HSEsol gives rhombohedral ordered CoGa<sub>0.75</sub>Al<sub>0.25</sub> (space group R-3m) (under 6 GPa pressure) a DOS within ~0.2 eV of E<sub>F</sub> of 0.237 states/eV per atom.
HISS gives Sc5Ge3 (space group P63/mcm) (+0.8% uniaxial strain along [1-100]) a DOS within ~0.4 eV of E<sub>F</sub> of 0.398 states/eV per atom, an elastic strain energy of 0.833 meV atom⁻¹ and a uniaxial normal stress (compression negative) of 1.663 GPa.
r²SCAN gives Ir5Ru7 (space group P3m1) a DOS within ~0.4 eV of E<sub>F</sub> of 0.815 states/eV per atom.
GFN1-xTB (tight binding) predicts that orthorhombic TiSe<sub>2</sub> (titanium(IV) selenide) (space group Pbcn) (remark: doubtful: it relaxed to a cell whose proportions differ from the given one's by over 8%) has a volume of 19.9 Å³ per atom. As measured, TiSe2 (P-3m1) has a volume of 21.80 Å³/atom (diffraction).
HSE06 gives rhombohedral Bi<sub>2</sub>CaLi<sub>4</sub> (space group R-3m) a calculated bandgap of 0.99 eV.
LDA predicts that orthorhombic AuPt<sub>3</sub>Ce<sub>4</sub> (space group Pmm2) has an enthalpy of formation of -0.83 eV/atom.
HSE06 predicts that Hg3Zn3Se4Te2 (space group P3m1) has a calculated bandgap of 0.56 eV.
r²SCAN predicts that Ra2SrAl2As4 (space group C2/m) has an enthalpy of formation of -1.10 eV/atom.
HSE06 predicts that monoclinic ordered Sn<sub>0.45</sub>Ge<sub>0.15</sub>Si<sub>0.4</sub> (space group C2) (uniaxial [001] strain of +2%, laterally clamped) has a calculated bandgap of 0.36 eV.
mBEEF predicts that wurtzite CdS (space group P63mc) (started as wurtzite) has a calculated minimum direct band gap of 1.891 eV. In experiments on it, the band gap is 2.45 eV (wurtzite).
TASK gives tetragonal AlInPSb (space group P-4m2) an electron effective mass m* of 0.15 m_e.
r²SCAN gives Ir2PtMn (space group Pmmm) an enthalpy of formation of -0.16 eV/atom.
r2SCAN+D3(BJ) gives rhombohedral LaH<sub>2</sub>Br (space group R-3m) a hole effective mass m<sub>h</sub>* harmonically averaged over directions of 0.564 m_e.
HSE12s predicts that rhombohedral InRu<sub>4</sub>Nb<sub>3</sub> (space group R-3m) ((0001) in-plane biaxial strain of +1.5%) has a calculated bandgap of 0.00 eV.
HSE06 predicts that SnGeSeTe (space group R3m) (+2% biaxial strain in the (10-10) plane) has a calculated bandgap of 0.46 eV.
r²SCAN predicts that Rb2AgCrI6 (space group P-3m1) (spins alternating (10-10) planes) has a volume of 40.5 Å³ per atom.
MACE-MPA-0 (machine-learned potential) gives orthorhombic NiScC<sub>2</sub> (space group Amm2) a volume of 10.7 Å³ per atom.
PBEsol predicts that beta-cobalt tetraborate (ISPIN = 1) has a ΔE vs. the FM-initialized calculation of 492.3 meV per Co atom.
optB88-vdW predicts that tetragonal Ir<sub>6</sub>AgNi (space group P4/mmm) (at the lattice parameters of PtAgIr<sub>6</sub>) has a calculated bandgap of 0.00 eV.
HSE06 gives tetragonal Pt<sub>5</sub>Cr<sub>3</sub> (space group P4/mmm) a calculated bandgap of 0.00 eV.
r2SCAN+SOC predicts that trigonal ThNa<sub>2</sub>Sb<sub>2</sub> (space group P-3m1) ([1-100], [11-20] shear strain component = +1.5%) (remark: doubtful) has a hole effective mass m<sub>h</sub>* harmonically averaged over directions of 0.390 m_e.
PBEsol predicts that cubic SnTl<sub>2</sub>Br<sub>6</sub> (space group Fm-3m) (remark: without LO-TO splitting) has a top zone-centre optical mode of 214 1/cm.
r²SCAN predicts that alpha-PbO2-type tin(IV) oxide (space group Pbcn) ((100) in-plane biaxial strain of -3%) has an electron effective mass m* of 0.22 m_e. As measured, unstrained SnO2 (P42/mnm) has an electron mass of 0.3 m_e (density-of-states).
rVV10 gives trigonal Sn<sub>3</sub>VSSe<sub>7</sub> (space group P3m1) a frequency of the lowest Γ-point optical mode (negative values denote imaginary frequencies) of -67.43 1/cm.